Calculated properties

According to r²SCAN, ScRu2Si [Cmcm] has an occupation n_3d per Sc atom of 1.8, an E_F-referenced center of mass of the occupied Sc 3d partial DOS of -2.24 eV, an occupation n_4d per Ru atom of 7.5, an E_F-referenced center of mass of the occupied Ru 4d partial DOS of -2.59 eV, an occupation n_3p per Si atom of 2.7 and an E_F-referenced center of mass of the occupied Si 3p partial DOS of -4.22 eV. At the r²SCAN level, Na3AlP2 [Ibam] shows a linear pressure coefficient of E_g of 34.5 meV/GPa, a theoretical change in band gap per unit volumetric strain of -0.98 eV, a theoretical direct band gap deformation potential ∂E_g,dir/∂ln V of -4.48 eV and a bulk modulus B of 28.4 GPa. At the r²SCAN level, Y3Ir7Zn2 [R-3m] shows a stiffness coefficient c11 of 331 GPa, a stiffness coefficient c12 of 151 GPa, a stiffness coefficient c13 of 125 GPa, a stiffness coefficient c33 of 349 GPa, a stiffness coefficient c44 of 57.4 GPa and a stiffness coefficient c14 of 13.1 GPa. According to HSE, Ca₂F₈HgNa [Pmmm] has a theoretical min. direct gap of 1.27 eV and a theoretical band gap with SOC of 1.29 eV. At the r²SCAN level, ScW₄Zr [F-43m] shows a R(450 nm) of 61 %, a R(550 nm) of 62 %, a R(633 nm) of 58 % and a R(650 nm) of 58 %. At the r²SCAN level, Pr₅Sn₃ [I4/mcm] shows a worst-axis resistivity scaling figure of merit ρ_0 × λ of 58.4 ×10⁻¹⁶ Ω m² and a current spin polarization of 10 %. When GaS (hexagonal, P63/mmc) is measured, the Debye temperature is 215 K. At the r2SCAN+rVV10 level, GaS (gallium(II) sulfide) [R3m] shows a K/μ of 1.54, a speed of longitudinal sound waves of 4.13 km/s, a shear sound velocity of 2.44 km/s, an average elastic wave velocity v_m of 2.70 km/s, a θ_Debye of 289 K and a theoretical minimum κ_L of 0.65 W m-1 K-1. At the r2SCAN+rVV10 level, C17H18N2O [P-1] shows an enthalpy of formation of -0.08 eV/atom. At the r²SCAN level, P₄PtSi₄ [P1] shows a stiffness coefficient c11 of 170 GPa, a stiffness coefficient c12 of 64.5 GPa, a stiffness coefficient c13 of 81.4 GPa, a stiffness coefficient c22 of 231 GPa, a stiffness coefficient c23 of 53.4 GPa and a stiffness coefficient c33 of 179 GPa. At the r2SCAN shifted to the HSE06 gap level, CmWN3 [Ama2] shows a theoretical onset–gap separation (E_onset − E_gap) of 0.34 eV, a lowest photon energy with direct absorption coefficient α_dir ≥ 10 μm⁻¹ of 3.23 eV, an α_direct at λ = 589 nm of 0.00 per μm and a maximum theoretical PV efficiency for a 0.5-micrometer-thick absorber (direct absorption only) of 9.0 %. At the r2SCAN+rVV10 level, KLaS₂ (potassium lanthanum sulfide) [P6₃/mmc] shows an enthalpy of formation of -2.19 eV/atom. At the r²SCAN level, Ga₂NbTa [Pmc2₁] shows an interband part of Im ε(ω) at a photon energy of 0.5 eV of 62, an interband part of Im ε(ω) at a photon energy of 0.75 eV of 45, an interband part of Im ε(ω) at a photon energy of 1 eV of 33, an interband part of Im ε(ω) at a photon energy of 1.25 eV of 28, an interband part of Im ε(ω) at a photon energy of 1.5 eV of 25 and an interband part of Im ε(ω) at a photon energy of 2 eV of 20. According to r2SCAN+rVV10, Bi₄Pt₃ [C2/m] has a density of states at the Fermi energy of 0.46 per eV per atom. At the r2SCAN+rVV10 shifted to the HSE06 gap level, MnPSe₃ (manganese phosphorus triselenide) [C2/m] shows a RI (λ = 589 nm, ⊥ ab plane) of 2.55, a real part of the refractive index for E ∥ b at 589 nm of 3.13 and an index of refraction along a at a wavelength of 589 nm of 3.14. According to r²SCAN, ScZr₄ [I4/m] has an interband part of Im ε(ω) at a photon energy of 3 eV of 15 and an interband part of Im ε(ω) at a photon energy of 5 eV of 6.0. At the r2SCAN+rVV10 level, Rb2SrI2Cl2 [I4/mmm] shows a mean atoms-in-molecules (AIM) charge on Rb of 0.87 e, a mean atoms-in-molecules (AIM) charge on Sr of 1.57 e, a mean atoms-in-molecules (AIM) charge on I of -0.81 e and a mean atoms-in-molecules (AIM) charge on Cl of -0.84 e. According to r²SCAN, Au₂La₃O [C2/c] has a worst-axis resistivity scaling figure of merit ρ_0 × λ of 32.6 ×10⁻¹⁶ Ω m². According to HSE, AgCr₂O₈Pa [I-4m2] has a theoretical min. direct gap of 2.23 eV. At the r2SCAN+rVV10 level, RbHgBrF2 [P21/m] shows a magnitude of C_Q(Br) of 292 MHz and a highest NQR transition frequency for Br of 146 MHz. In experiments on Li2O2 (P63/mmc), the optical gap is 3.0 eV (powder, 295 K, UV/Vis diffuse reflectance). According to GW (G0W0 from r2SCAN), Li₂O₂ (lithium peroxide) [C2/m] has a theoretical VBM–CBM gap of 6.70 eV. At the r²SCAN level, PaMoO5 [C2/c] shows a mean atoms-in-molecules (AIM) charge on Pa of 3.02 e, a mean atoms-in-molecules (AIM) charge on Mo of 2.68 e and a mean atoms-in-molecules (AIM) charge on O of -1.14 e. According to r2SCAN+rVV10, CdS (cadmium sulfide) [R3m] has a stiffness coefficient c11 of 86.9 GPa, a stiffness coefficient c12 of 54.6 GPa, a stiffness coefficient c13 of 47.2 GPa, a stiffness coefficient c33 of 95.2 GPa, a stiffness coefficient c44 of 13.8 GPa and a stiffness coefficient c14 of -3.8 GPa. At the r²SCAN level, Hf₂Pt₃Rh₃ [Pmmm] shows an enthalpy of formation of -1.02 eV/atom. At the r²SCAN level, Mg3PdCu [Cmcm] shows a hyperbolic spectral bandwidth Δ(ħω) of 0.00 eV and an average interband ε₂ between 800 and 2500 nm of 18. According to r²SCAN, Zr4C2Sb [Cmcm] has a density of states at the Fermi energy of 0.29 per eV per atom. At the r²SCAN level, Sr2IrPt3Al4 [P-4m2] shows a stiffness coefficient c11 of 167 GPa, a stiffness coefficient c12 of 80.3 GPa, a stiffness coefficient c13 of 87.9 GPa, a stiffness coefficient c33 of 149 GPa, a stiffness coefficient c44 of 48.4 GPa and a stiffness coefficient c66 of 46.0 GPa. According to r2SCAN+rVV10, Cl₃Cs₆F₂H [C2/m] has a m_e* of 0.70 m0. At the r²SCAN level, Cr2Ni3Rh4 [C2/m] shows a cell volume per atom of 12.7 Å³ per atom. According to r2SCAN+U shifted to the HSE06 gap, Ca3Mn2W2O12 [P1] has a long-wavelength refractive index of 2.19, an electronic contribution to the dielectric constant of 4.80, a 589 nm refractive index of 2.28, a double refraction at long wavelengths of 0.127, a refractive-index anisotropy at 589 nm of 0.156 and a ν_d of 16. According to r²SCAN, CaAg(SO4)2 [P-1] has an enthalpy of formation of -1.67 eV/atom. At the r²SCAN level, In₅Se [C2/m] shows a R(450 nm) of 69 %, a R(550 nm) of 70 %, a R(633 nm) of 69 % and a R(650 nm) of 70 %. According to r²SCAN, NiSc₃Te₂Y₃ [P-62m] has a density of states at the Fermi energy of 1.05 per eV per atom.